Calculated properties

Within non-SCC DFTB (tight binding), a (110)-oriented rutile-type SiO2 surface (thickness t = 12.0 Å) is found to have a surface energy of 0.66 J m⁻². In experiments on SiO2 (phase not stated), the mean surface energy is 0.307 J/m² (silica).

a (10-10)-oriented wurtzite GaSb surface in No. 186 (thickness t = 14.9 Å) was studied in hybrid DFT (HSE06), where its conduction band minimum below the vacuum level equals 3.77 eV. As measured, GaSb (F-43m) has an electron affinity of 4.06 eV (approximate value).

Sb substituting for Sn in NaSnN in P63mc (25% Sb) was studied in DFT (r2SCAN), where its cell parameter a equals 3.320 Å, its lattice parameter c equals 10.90 Å, its average bond length at the dopant site (3 nearest neighbors) equals 2.253 Å and its atomic volume change ΔΩ/Ω0 equals -0.454 %.

Within PBE+D3(BJ), a (110)-oriented Al surface in No. 225 (thickness t = 9.9 Å) is found to have a density of states within about 0.2 eV of the Fermi energy of 0.522 states/eV per atom.

Within r²SCAN+rVV10, Ga4TeSe3 in No. 156 is found to have a calculated widest DOS gap near the Fermi level EF of 0.648 eV and a calculated electronic gap between occupied and empty levels of 0.648 eV.

Within DFT (LDA), neutral interstitial H (H_i) in GeSi3 in No. 11 (calculated in a cell of 32 atoms) (remark: doubtful) is found to have a total magnetic moment per cell of 0.000 μ_B and a largest local magnetic moment (spin contribution) of 0.000 μ_B.

Within DFT-PBEsol, Mn3Si in No. 225 (remark: doubtful) is found to have a cell volume per atom of 10.9 Å3/atom. As measured, it has a volume of 11.67 Å³/atom (diffraction).

Within DFT-PBEsol, an Al-on-Sn substitution (Al_Sn) in SnZnSe2 in No. 6 (1 in every 8 substituted) is found to have an average bond length at the dopant site (8 nearest neighbors) of 3.134 Å and an atomic volume change ΔΩ/Ω0 of -0.263 %.

The (10-10) surface of α-NiS in P63/mmc (11.8 Å film) was studied in DFT-PBE, where its calculated Eg equals 0.00 eV. In the lab, bulk NiS (hexagonal NiAs-type, low-temperature phase, P63/mmc) shows a band gap of 0.15 eV (single crystal, optical reflectivity).

Within DFT (LDA), an Au-on-Hg substitution (Au_Hg) in B2 HgLi (1 in every 16 substituted) (remark: doubtful: it includes the strain energy of another functional's geometry) is found to have a substitution energy of -0.25 eV.

Ni4Pd in No. 166 was studied in MEAM (force field), where its C44 equals 68.14 GPa, its Poisson's ratio (Voigt–Reuss–Hill average) equals 0.316, its polycrystalline longitudinal elastic wave velocity vl equals 5.541 km/s, its polycrystalline transverse sound velocity equals 2.873 km/s and its elastic Debye temperature θD equals 419.2 K.

CuSe2 in No. 58 was studied in LDA (VWN), where its density of states within about 0.2 eV of the Fermi energy equals 0.496 states/eV per atom.